compound & space group & system & theory & volume [Å³/atom] & lab value \\
\hline
hexagonal SnSSe & P-6m2, #187 & - & PBE+D3(BJ) & 22.9 & - \\
monoclinic SnGe2 & C2/m, #12 & +1% biaxial strain parallel to (001) & GFN1-xTB (tight binding) & 26.9 & - \\
KSrCO3F & P-6m2 & +3% biaxial strain in the (11-20) plane & DFT-PBE & 17.4 & unstrained KSrCO3F (P-6m2): volume 16.07 Å³/atom (293 K, diffraction) \\
cubic InBr & Pm-3m, #221 & - & DFT-PBE & 32.1 & InBr (Cmcm): volume 32.67 Å³/atom (diffraction) \\
orthorhombic Mg3Ti2O7 & Cmc21, #36 & +2.4% biaxial strain parallel to (001) & PET-MAD-S 1.6 (machine-learned potential) & 10.4 & - \\
trigonal VZr2N3 & P-3m1, #164 & - & PET-OMAD-S (machine-learned potential) & 10.6 & - \\
FeMnB & Ima2 & - & DFT-PBEsol & 8.5 & - \\
trigonal InBP2 & P3m1, #156 & - & DFT-PBE & 18.4 & - \\
TiMoCSn & Pmm2 & - & DFT (LDA) & 16.9 & - \\
monoclinic Ga2InBAs4 & Pm, #6 & +1.2% biaxial strain parallel to (001) & GFN1-xTB (tight binding) & 21.5 & - \\
BaHfSb2 & I4/mmm & - & DFT-PBEsol & 30.7 & - \\
tetragonal MoCSi & I4mm, #107 & +0.8% biaxial strain parallel to (001) & DFT-PBE & 12.3 & - \\